Computed values

L12 TiPt3 in Pm-3m by LDA -> density of states within about 0.2 eV of the Fermi level 0.445 states/eV per atom, mean Fermi velocity 2.509 10⁵ m/s
Ti2CN in R-3m, B(C) center, 1 out of 7 by PBEsol -> lattice constant a 3.009 Å, lattice constant c 14.80 Å, mean distance from the doped site to its 6 nearest neighbours 2.160 Å, change in volume per atom 0.790 %
YNbO4 in P21, (100) surface, 5.2 Å film by PBEsol (remark: doubtful: it includes the strain energy of another functional's geometry) -> surface energy 0.99 J/m²
Ge2Si in P3m1, biaxial ε∥ = +4.5% in (0001) ∥ {111}_cubic by rSCAN -> calculated gap between filled and empty levels 0.000 eV
black As, sheet, thickness of 5 layers by PBE -> density of states within about 0.2 eV of the Fermi level 0.077 states/eV per atom
Sr2Ca2SiGe in Pmn21, (100) surface, 9.8 Å film by HSE06@PBE -> calculated band gap 0.59 eV
Ti3Co3SiGe2 in P-6 by PBE -> density 6.737 g/cm³, mean distance to the nearest neighbour 2.422 Å, lattice constant a 6.112 Å, lattice constant c 3.762 Å, mean distance from Ge to its 9 nearest neighbours 2.523 Å, mean distance from Si to its 9 nearest neighbours 2.493 Å
GaAl2AsSb2 in Imm2 by PBEsol (remark: doubtful) -> mean electron effective mass 0.15 electron masses
Pt2AgCu4Al3 in Cm, (010) surface, d_slab = 6.3 Å by PBEsol (remark: doubtful: it includes the strain energy of another functional's geometry) -> surface energy 1.64 J/m²
Co3Pd in Imm2, (100) surface, d_slab = 3.9 Å by MACE-MPA-0 (machine-learned potential) -> surface energy 2.11 J/m²
RuPt in P-6m2 by r²SCAN -> volume 14.5 Å³ per atom
CaGaSi3 in Fmm2 by MACE-MPA-0 (machine-learned potential) (remark: doubtful: it relaxed to a cell whose proportions differ from the given one's by over 8%) -> volume 19.3 Å³ per atom
1T-TiSe2 in P-3m1, sheet, 5 layers by PBE+rVV10L -> density of states within about 0.2 eV of the Fermi level 0.313 states/eV per atom
CoIrCl6 in C2 by rev-vdW-DF2 -> volume 21.0 Å³ per atom
cubic SrF2, (110) surface, d_slab = 8.2 Å by PBEsol -> ionization potential 6.61 eV [experimental value: SrF2 (Fm-3m): ionisation energy = 10.96 eV (printed as work function, counted from valence band top)]
spinel CdGa2O4 in Fd-3m, neutral O vacancy, 28-atom cell by HSE06@PBE -> calculated widest gap near the Fermi level 1.400 eV, calculated gap between filled and empty levels 1.400 eV [experimental value: undoped CdGa2O4 (Fd-3m): band gap = 3.5 eV (powder, diffuse reflectance)]
W2MoReS8 in Pmm2, Nb(W) center (site 1 of 2), 1 out of 4 by PBE+D3(BJ) -> lattice constant a 3.160 Å, lattice constant b 12.09 Å, lattice constant c 5.443 Å, mean distance from the doped site to its 6 nearest neighbours 2.437 Å, change in volume per atom 0.759 %
InGa3P2As2 in Cm, (010) surface, d_slab = 8.0 Å by PBEsol -> calculated band gap 1.06 eV
In3GaAs2Sb2 in Cm by PBEsol -> lowest optical phonon at the zone centre (negative if imaginary) 35.29 cm⁻¹
Pd3PtGe4 in Pm by PBEsol -> mean distance from Pt to its 10 nearest neighbours 2.725 Å, mean distance from Pd to its 10 nearest neighbours 2.723 Å
wurtzite GaP, (11-20) surface, d_slab = 5.8 Å by PBE -> mean distance to the nearest neighbour 2.351 Å, distance between the film's outermost nuclei 4.255 Å, shortest distance between two atoms 2.323 Å
Rb3NbO8 in I-42m, P(O) center (site 1 of 2), 1 out of 16 by r²SCAN -> calculated widest gap near the Fermi level 1.656 eV, calculated gap between filled and empty levels 1.656 eV
ThSi in P6_3/mmc, neutral Vac(Si) center, Si-rich environment, 32 atoms per supercell by r²SCAN -> formation energy 1.99 eV
Mo2S3Se in Cm by LDA -> calculated band gap 0.80 eV [experimental value: Mo2S3Se (alloy, P63/mmc): optical gap = 1.79 eV (1 layer, photoluminescence)]